DFT results

1. ordered Ba0.5Sr0.5As (P-6m2): DFT-PBEsol formation energy -1.1 eV atom⁻¹
2. BeCdSe2 (Pmc21): OFR2 formation energy -0.7 eV atom⁻¹
3. Cu3S4Sb (P-43m): DFT-r2SCAN formation energy -0.3 eV atom⁻¹ [measured: Cu3S4Sb (I-42m): formation enthalpy = -248 kJ/mol (powder, 298 K, EMF)]
4. K5NCl2 (R-3m): vdW-DF3-opt2 formation energy -0.9 eV atom⁻¹
5. HgZn3STe3 (P3m1): DFT-PBEsol formation energy -0.4 eV atom⁻¹
6. LaPt2ScZn (I-4m2): BEEF-vdW formation energy -1.0 eV atom⁻¹
7. CHfMoN (P-6): BEEF-vdW formation energy -0.5 eV atom⁻¹
8. ordered Ta1.5Nb0.5C (Pm): SCAN (remark: doubtful: it includes the strain energy of another functional's geometry) formation energy -0.6 eV atom⁻¹
9. ZrNbRu2 (P4/mmm): DFT-PBEsol formation energy -0.4 eV atom⁻¹
10. Lu2S2Se (Immm): PET-MAD-S 1.6 (machine-learned potential) formation energy -2.3 eV atom⁻¹
11. NbSSe3W (P3m1): DFT (LDA) (remark: doubtful: it includes the strain energy of another functional's geometry) formation energy -0.8 eV atom⁻¹
12. BV2 (I4/mcm): DFT-PBEsol formation energy -0.6 eV atom⁻¹
13. BiCd2Li2P (R3m): DFT-r2SCAN formation energy -0.4 eV atom⁻¹
14. CsF4O2OsRb (Cm): DFT (LDA) formation energy -2.4 eV atom⁻¹
15. Pd6In3Hf2Ga (Cmmm): DFT-PBEsol formation energy -0.6 eV atom⁻¹
16. Rb2Li2TeSe (Imma): DFT-HSE06 formation energy -1.2 eV atom⁻¹
17. AsIn4N2P (Cm): optPBE-vdW formation energy 0.1 eV atom⁻¹
18. Ca2O7SY4 (R3m): DFT-r2SCAN formation energy -3.4 eV atom⁻¹
19. Ba2I2MgO2 (I4/mmm): SevenNet-0 (machine-learned potential) formation energy -2.3 eV atom⁻¹
20. TaV5 (P-3m1): PET-MAD-S 1.6 (machine-learned potential) formation energy 0.0 eV atom⁻¹
21. Al2GeO6Zn (R3): DFT-r2SCAN formation energy -2.5 eV atom⁻¹
22. Al3CuPd2 (P-3m1): TM formation energy -0.6 eV atom⁻¹
23. In2SbTe (P4/mmm): TM formation energy -0.2 eV atom⁻¹
24. GaNaRh (P4/nmm): DFT-PBEsol formation energy -0.3 eV atom⁻¹